Formula  Symmetry  Case  Method  Volume [Å³ per atom]  experiment
Ca₂N  R3̄m  at a pressure of 4.5 GPa  PET-OMAD-S (machine-learned potential)  21  Ca2N (R-3m) at ambient pressure: volume 24.02 Å³/atom (298 K, diffraction)
HfSiO₄  Ima2  at a pressure of 3 GPa  r²SCAN  18  HfSiO4 (I41/amd) at ambient pressure: volume 10.73 Å³/atom (diffraction)
1T-NiTe₂  P3̄m1  uniaxial [0001] strain of -3%  r²SCAN+rVV10  22  unstrained NiTe2 (P-3m1): volume 22.94 Å³/atom (diffraction)
Si2CGe  P-4m2  -1% biaxial strain in the (001) plane  r²SCAN  15  -
SnSi₃O₈  Pmmm  under biaxial strain of +1% in the (001) plane  CHGNet 0.3.0 (machine-learned potential)  9  -
WMo₃S₆Se₂  Pmm2  -  vdW-DF-cx  18  -
Ti₃Nb₃Al₂C₄  P3m1  under biaxial strain of +1.5% in the (0001) plane  PBEsol  13  -
C11b MoSi₂  -  -  optB88-vdW  14  volume 13.42 Å³/atom (diffraction)